DFT results

1. Rh [P63/mmc], +2% biaxial strain in the (0001) plane: r2SCAN unit-cell edge length a 2.742 Å, unit-cell edge length c 8.667 Å, ρ 12.12 g/cm³, average nearest-neighbor distance ⟨dNN⟩ 2.683 Å, distance from rhodium to the closest atom in its first coordination shell 2.683 Å, longest Rh–X distance (X = first-shell neighbor) 2.742 Å [expt.: unstrained Rh (fcc, Fm-3m): density = 12.4 g/cm³ (298 K)]
2. In₂Al₃As₃P₂ [#160]: PBEsol volume per atom 23.8 Å^3/atom
3. Au-Ag compound Au₂Ag₃ [#139], external pressure of 3 GPa: rVV10 calculated energy band gap 0.00 eV
4. Mg₄SeTe₃ [#160], under biaxial strain of -1.6% in the (0001) plane: HSE06 calculated energy band gap 2.78 eV
5. copper lead arsenide (CuPb₂As₃) [#9], under biaxial strain of +1.5% in the (010) plane: PBEsol frequency of the lowest Γ-point optical mode (negative values denote imaginary frequencies) 34.34 cm^-1
6. LuTaN2O [Pmc21], on the lattice of LaTaN2O: PBEsol frequency of the lowest Γ-point optical mode (negative values denote imaginary frequencies) 51.72 cm^-1
7. InS [R-3m]: HSE06+D3(BJ) calculated energy band gap 1.65 eV [expt.: InS (orthorhombic, Pnnm): band gap = 2.07 eV (4.2 K)]
8. Ag₃SeO₄F [#215]: optPBE-vdW volume per atom 15.5 Å^3/atom
9. GeSi8C [R3m]: PET-OMat-S (machine-learned potential) volume per atom 18.6 Å^3/atom
10. CdO [I4/m], +1.2% uniaxial strain along [100]: DD-r2SCANH calculated direct gap Eg,dir 2.152 eV [expt.: unstrained CdO (Fm-3m): smallest direct gap = 2.28 eV (100 K, thermoreflectance)]
11. zirconium tantalum silicide (ZrTaSi) [#189]: OFR2 calculated energy band gap 0.00 eV
12. chalcopyrite CuBSe₂: r2SCAN elastic stiffness constant C44 69.26 GPa, maximum zone-centre vibrational frequency of the computational cell 580.4 cm^-1, ν_VRH 0.266, longitudinal sound speed in the polycrystalline material 5.466 km s⁻¹, vt (polycrystal) 3.088 km s⁻¹, Debye characteristic temperature from elastic data 398.4 K
13. Y-Cu-Ag compound YCuAg [#63]: r2SCAN+rVV10 mean density of states in a window of roughly ±0.2 eV centred on EF 0.571 states/eV per atom
14. TaVN [P-3m1]: r2SCAN ρλ figure of merit for c-axis transport 13.11 10⁻¹⁶ Ω m²
15. CdZn₃Se₂Te₂ [#160], [112̄0] axis strained uniaxially by +2.25%: DSH calculated direct gap Eg,dir 1.136 eV
16. β-HgS, under biaxial strain of +2% in the (001) plane: LDA+SOC (remark: without LO-TO splitting) maximum zone-center phonon frequency (no LO-TO splitting) 185 cm^-1 [expt.: HgS (F-43m): highest zone-centre phonon = 177 cm⁻¹ (film, optical spectra)]